Simulation summary

- C9H6FNO3S (P-1): HSE06+D3 volume per atom 10.8 Å^3/atom [expt.: volume = 11.53 Å³/atom (298 K, diffraction)]
- ordered SbGaS0.5Se2.5 (No. 164), under uniaxial strain of +0.5% in the [11-20] direction: rev-vdW-DF2 volume per atom 24.1 Å^3/atom
- cerium oxyfluoride (CeOF) (No. 194): DFT (PBEsol) volume per atom 13.0 Å^3/atom
- HfTi2C (No. 65): PET-OMat-S (machine-learned potential) volume per atom 15.8 Å^3/atom
- ordered Ba0.5Sr0.5Ca2PBi (No. 99), P4mm atomic arrangement with 0% mixed pairs: SevenNet-0 (machine-learned potential) volume per atom 36.8 Å^3/atom
- Bi2SO6 (No. 64): r2SCAN meta-GGA volume per atom 11.8 Å^3/atom
- barium zinc tungstate (Ba2ZnWO6) (No. 225): SevenNet-l3i5 (machine-learned potential) volume per atom 14.1 Å^3/atom [expt.: volume = 13.37 Å³/atom (diffraction)]
- La3SnC2 (No. 139): r2SCAN meta-GGA volume per atom 24.9 Å^3/atom
- zinc silicon nitride (ZnSiN2) (No. 166): WC volume per atom 12.3 Å^3/atom
- Hf8NiAg3 (P4/mmm): DFT (PBEsol) volume per atom 19.2 Å^3/atom
- YIr2Si2 (No. 129), under uniaxial strain of -1.2% in the [001] direction: DFT (PBEsol) volume per atom 16.3 Å^3/atom [expt.: unstrained YIr2Si2 (P4/nmm): volume = 16.12 Å³/atom (293 K, diffraction)]
- CsNa2VO4 (No. 121): SCAN+rVV10 volume per atom 16.3 Å^3/atom
- BaBiSe2F (P4/nmm), +0.5% uniaxial strain along [110]: DFT (PBEsol) volume per atom 26.6 Å^3/atom
- AlIn2N2P (No. 156): TPSS volume per atom 16.8 Å^3/atom
- La3O4At (No. 123): PET-MAD-S 1.6 (machine-learned potential) volume per atom 21.3 Å^3/atom
- Sn4Ge10SiC (P1), -1.5% biaxial strain in the (001) plane: r2SCAN meta-GGA volume per atom 23.3 Å^3/atom
- Hf2Pt3Si4 (No. 164): r2SCAN meta-GGA volume per atom 18.0 Å^3/atom
- CuInSn6 (R-3), -1.2% uniaxial strain along [1-100]: DFT-LDA volume per atom 24.7 Å^3/atom
- KBe2F5 (C2), -1% uniaxial strain along [001]: DFT (PBEsol) volume per atom 13.3 Å^3/atom
- lutetium tantalate (LuTaO4) (No. 88), at p = 20 GPa: r2SCAN meta-GGA volume per atom 10.7 Å^3/atom [expt.: LuTaO4 (P2/c) at ambient pressure: volume = 11.92 Å³/atom (diffraction)]
- Y3ScPt4Ag4 (Cm), +1.2% uniaxial strain along [100]: DFT (PBEsol) volume per atom 19.3 Å^3/atom
- Ta3SnC (No. 63): r2SCAN meta-GGA volume per atom 16.1 Å^3/atom
- Ag2FeCuP2O8 (P-4), +3% uniaxial strain along [001]: HSE06 hybrid DFT (remark: doubtful: it relaxed to a cell whose proportions differ from the given one's by over 8%) volume per atom 14.3 Å^3/atom
- Y6Al3O2 (No. 139): r2SCAN meta-GGA volume per atom 23.5 Å^3/atom
- HfPdNi2Si4 (No. 6): DFT (PBEsol) volume per atom 13.6 Å^3/atom
- ordered PbSnS1.5Te0.5 (No. 25), under uniaxial strain of -2.4% in the [100] direction: DFT (PBEsol) volume per atom 26.6 Å^3/atom
- Nb3VS8 (No. 187): SCAN+rVV10 (remark: doubtful) volume per atom 19.0 Å^3/atom
- β-beryllium nitride, -1.5% (0001) biaxial strain: PET-OMAD-S (machine-learned potential) volume per atom 6.6 Å^3/atom [expt.: unstrained Be3N2 (Ia-3): volume = 6.75 Å³/atom (diffraction)]
- antiperovskite Sr3SnO (No. 221): HSE06 hybrid DFT volume per atom 27.4 Å^3/atom
- In2Se5 (Cc), -3% uniaxial strain along [100]: rev-vdW-DF2 volume per atom 27.2 Å^3/atom
- Sr2In6Ge (P-3m1): MS-PBEl volume per atom 28.0 Å^3/atom
- ordered Cu2Mg0.5Hg0.5SnSe2Te2 (No. 38): PET-OMat-S (machine-learned potential) volume per atom 27.9 Å^3/atom